Simulation summary

CsAlSiO4 (P63, no. 173) by SevenNet-l3i5 (machine-learned potential) → volume 17 Å³ per atom; vs expt.: CsAlSiO4 (Pna21): volume = 16.22 Å³/atom (diffraction)
GeSi2N4 (P21/m, no. 11), +0.8% uniaxial deformation along [010] by PET-OMat-S+D3(BJ) (machine-learned potential) → volume 11 Å³ per atom
ordered In0.5Al0.5Sb (P-4m2, no. 115) by RPBE → formation energy -0.2 eV per atom
Li2SiWO6 (P4/m, no. 83) by AM05 (remark: doubtful) → hole mass (harmonic mean over directions) 2.305 m_e
2H-molybdenum ditelluride (P63/mmc, no. 194), biaxially strained by +1.5% in the (0001) plane by LDA → energy relative to the unstrained cell 5.598 meV/atom, mean in-plane stress, positive in tension 2.364 GPa
BiSbS3 (R3m) by r2SCAN+D3(BJ) → elastic constant C33 37.78 GPa, elastic constant C44 17.42 GPa, Poisson's ratio (Hill average) 0.248
Mn (manganese) (Fm-3m, no. 225), pressure: 4 GPa by AM05 (remark: doubtful) → density of states within about 0.2 eV of the Fermi level 1.414 states/eV per atom, mean Fermi velocity 4.196 10⁵ m/s
SnSi5 (P3m1, no. 156), pressure: 3 GPa by HSE → calculated band gap 0.5 eV
rutile-type ZrO2 (P42/mnm), +2.4% biaxial strain in the (100) plane by r²SCAN → volume 13 Å³ per atom; vs expt.: unstrained ZrO2 (P21/c): volume = 11.70 Å³/atom (diffraction)
Ga4Al3PAs6 (R3m, no. 160), pressure: 6 GPa by GGA-PBEsol → change in volume -6.832 %
InTaS2Se2 (Pm) by r2SCAN+D3(BJ) → volume 24 Å³ per atom
ScGaO3 (C2/m) by MACE-MPA-0 (machine-learned potential) → lowest optical phonon at the zone centre (negative if imaginary) 54.66 cm⁻¹
BaSrRu2O6 (Imm2) by PW91 → magnetic moment 0.4 μB per atom
ordered Sc0.5In0.5N (R-3m, no. 166), -0.75% uniaxial deformation along [0001] by GGA-PBE → calculated band gap 1.9 eV
CaMg4Nd (F-43m, no. 216) by MACE-MPA-0 (machine-learned potential) (remark: not the ground state) → formation energy -0.1 eV per atom
Pb3Zr2HfO9 (Pm, no. 6) by MACE-MPA-0 (machine-learned potential) (remark: without LO-TO splitting) → highest zone-center phonon 712 cm⁻¹
Ge3Si7 (Imm2), -1.5% biaxial strain in the (001) plane by r²SCAN → longest distance from Ge to its first shell of neighbours 2.391 Å, strain normal to the (001) plane 1.071 %
NbZr3O8 (P-4m2, no. 115), biaxially strained by -3% in the (001) plane by GGA-PBEsol → lattice constant a 3.466 Å, lattice constant c 10.41 Å, density 6.569 g/cm³, mean distance to the nearest neighbour 2.037 Å, shortest distance from O to its first shell of neighbours 2.013 Å, longest distance from O to its first shell of neighbours 2.636 Å
In2GeHfO7 (Cm), -3% biaxial strain in the (001) plane by GGA-PBE → calculated smallest direct gap 2.335 eV
CoNiSi2 (P4/mmm, no. 123) by PET-OMat-S (machine-learned potential) (remark: without LO-TO splitting) → highest zone-center phonon 368 cm⁻¹
Sb2RuFeO6 (C2/m, no. 12) by GGA-PBE → volume 13 Å³ per atom
HfTiO4 (C2/m), +1.5% biaxial strain in the (001) plane by GGA-PBEsol → electron effective mass 2.29 electron masses
V2AlO4 (Fd-3m) by GGA-PBEsol → density of states within about 0.4 eV of the Fermi level 0.592 states/eV per atom
Sr3Ru2O7 (I4/mmm), -2% uniaxial strain along [100] by GGA-PBE → lattice constant c 20.59 Å, density 6.019 g/cm³, mean distance to the nearest neighbour 2.126 Å, shortest distance from Sr to its first shell of neighbours 2.458 Å, longest distance from Sr to its first shell of neighbours 2.820 Å, mean transverse strain 0.419 %; vs expt.: unstrained Sr3Ru2O7 (I4/mmm): a = 3.88, c = 20.68 Å
ordered Zr0.5Ti0.5Se2 (P-4m2, no. 115) by GGA-PBE (remark: doubtful: it includes the strain energy of another functional's geometry) → formation energy -0.9 eV per atom
Cd2SeSO8 (Pm), +1% biaxial strain in the (001) plane by SevenNet-0 (machine-learned potential) → volume 14 Å³ per atom
HfMoN2 (P4/mmm, no. 123) by PET-OMAD-S (machine-learned potential) → shear modulus (Hill average) 136.9 GPa, Young's modulus (Hill average) 359.6 GPa, elastic constant C11 487.4 GPa, elastic constant C12 311.0 GPa, elastic constant C13 159.6 GPa, elastic constant C33 657.2 GPa
HfTi7Si7Ge (Pm, no. 6), biaxially strained by +4.5% in the (001) plane by AM05 → density of states within about 0.4 eV of the Fermi level 0.475 states/eV per atom
GeSn4C (Imm2, no. 44) by GGA-PBE → density of states within about 0.2 eV of the Fermi level 0.317 states/eV per atom
Co4NiSi10 (Immm), at 2 GPa by LDA → density of states within about 0.4 eV of the Fermi level 0.281 states/eV per atom
2H delafossite copper gallium oxide, under biaxial strain of +3% in the (0001) plane, other dimensions fixed by RPBE (remark: doubtful) → hole mass (harmonic mean over directions) 3.550 m_e
SnSb7 (R3m, no. 160) by GGA-PBE → bulk modulus 32 GPa